{"compound": "monoclinic SnHgSe2", "space_group": "No. 8", "system": "nanosheet, 4 layers thick", "method": "PBE+D3", "hole mass (harmonic mean over directions) [m_e]": 0.707}
{"compound": "t-ZrO2", "method": "rigid-ion Morse (force field)", "remark": "doubtful", "volume [Å³/atom]": 11.0, "measured": "volume 11.13 Å³/atom (diffraction)"}
{"compound": "thortveitite-type In2Ge2O7", "space_group": "C2/m", "system": "(110) surface, 16.0 Å film", "method": "PBEsol", "theoretical band gap [eV]": 1.32, "measured": "bulk In2Ge2O7 (C2/m): band gap 4.43 eV"}
{"compound": "1T-PtSe2", "space_group": "P-3m1", "system": "neutral Se vacancy, 27-atom cell", "method": "PBEsol", "mean outward shift of the defect site's first shell of neighbours [Å]": 0.022, "largest shift of a host atom [Å]": 0.086}
{"compound": "21R-SiC", "system": "Ga_Si center (site 1 of 7), doped with 14.3% gallium", "method": "SCAN", "theoretical widest gap near the Fermi level [eV]": 0.693, "theoretical gap between filled and empty levels [eV]": 0.000, "measured": "undoped SiC (21R, R3m): band gap 2.86 eV (4.2 K, indirect, exciton gap (exciton binding energy not added))"}
{"compound": "tetragonal HfZrO4", "space_group": "No. 115", "system": "v_Zr^{0} center, supercell size: 24 atoms", "method": "PBE", "theoretical widest gap near the Fermi level [eV]": 2.638, "theoretical gap between filled and empty levels [eV]": 0.492}
{"compound": "monoclinic Na3BN2", "space_group": "No. 14", "method": "PBE", "lattice constant a [Å]": 5.734, "lattice constant b [Å]": 7.999, "lattice constant c [Å]": 7.913, "β of the conventional cell [°]": 111.3, "measured": "a = 5.724, b = 7.944, c = 7.893 Å (X-ray powder diffraction, on the paper's own axes)"}
{"compound": "fcc LaH3(110)", "system": "7.9 Å slab", "method": "LDA", "ionization energy [eV]": 3.13}
{"compound": "In3Al2P5", "space_group": "Cm", "system": "neutral O interstitial, 30-atom cell, from the pure elements", "method": "PBE+D3", "remark": "doubtful: it includes the strain energy of another functional's geometry", "defect formation energy [eV]": -2.28}
{"compound": "orthorhombic Ta3TiC4", "space_group": "No. 65", "method": "r2SCAN", "lattice constant a [Å]": 6.273, "lattice constant b [Å]": 8.880, "lattice constant c [Å]": 3.138}
{"compound": "lautite (CuAsS)", "system": "(100) facet, 22.5 Å slab", "method": "r2SCAN+SOC", "remark": "doubtful: it includes the strain energy of another functional's geometry", "surface energy [J/m2]": 0.46}
{"compound": "FeB-type TiSi(100)", "space_group": "No. 62", "system": "9.8 Å slab", "method": "PBE", "mean distance to the nearest neighbour [Å]": 2.462, "distance between the film's outermost nuclei [Å]": 8.155, "shortest distance between two atoms [Å]": 2.383}
{"compound": "In2S3", "space_group": "R-3c", "system": "(10-11) surface, 8.2 Å film", "method": "PW91", "remark": "doubtful: it includes the strain energy of another functional's geometry", "surface energy [J/m2]": 0.06}
{"compound": "TiSi5C6", "space_group": "P3m1", "system": "B substituting for C (site 1 of 6), 16.7% B", "method": "PBE", "net spin moment of the cell [μB]": 1, "largest spin moment on one atom [μB]": 0.403}
{"compound": "InTe", "space_group": "P63/mmc", "system": "sheet, 1 layer", "method": "HSE06@PBE", "electron affinity [eV]": 3.58}
{"compound": "SnGe2N4", "space_group": "Imma", "method": "PBE", "theoretical widest gap near the Fermi level [eV]": 0.490, "theoretical gap between filled and empty levels [eV]": 0.490}
{"compound": "VB2", "system": "thin (11-20)-oriented layer, thickness ~8 Å, Ta replacing the outermost V atoms", "method": "WC", "density of states within about 0.2 eV of the Fermi level [states/eV per atom]": 0.257}
{"compound": "rhombohedral SnGeSeTe(11-20)", "space_group": "No. 160", "system": "8.5 Å slab", "method": "PBE", "electron affinity [eV]": 4.02}
{"compound": "tetragonal Mo3MnAl2(110)", "space_group": "No. 99", "system": "8.7 Å slab", "method": "PBEsol", "remark": "doubtful", "mean distance to the nearest neighbour [Å]": 2.499, "distance between the film's outermost nuclei [Å]": 6.921, "shortest distance between two atoms [Å]": 2.300}
{"compound": "KBiS2", "system": "(11-20) film, about 10 Å thick, with Rb for the outermost K", "method": "HSE06@PBE", "ionization energy [eV]": 4.57}
{"compound": "B2 CsCl", "method": "r2SCAN", "energy of formation [eV/atom]": -2.24, "measured": "formation enthalpy -443.1 kJ/mol (298.15 K, evaluated thermochemical data)"}
{"compound": "orthorhombic Cs2PbCdBrCl5", "space_group": "No. 47", "method": "r2SCAN", "hole mass (harmonic mean over directions) [m_e]": 0.281}
{"compound": "monoclinic Hf5NbC6(010)", "space_group": "No. 12", "system": "14.7 Å slab", "method": "PET-MAD-S 1.6 (machine-learned potential)", "surface energy [J/m2]": 3.72}
{"compound": "cubic Pd(110)", "space_group": "No. 225", "system": "5.6 Å slab", "method": "PET-MAD-S 1.6 (machine-learned potential)", "surface energy [J/m2]": 1.90, "measured": "Pd (fcc, Fm-3m): mean surface energy 2.1 J/m²"}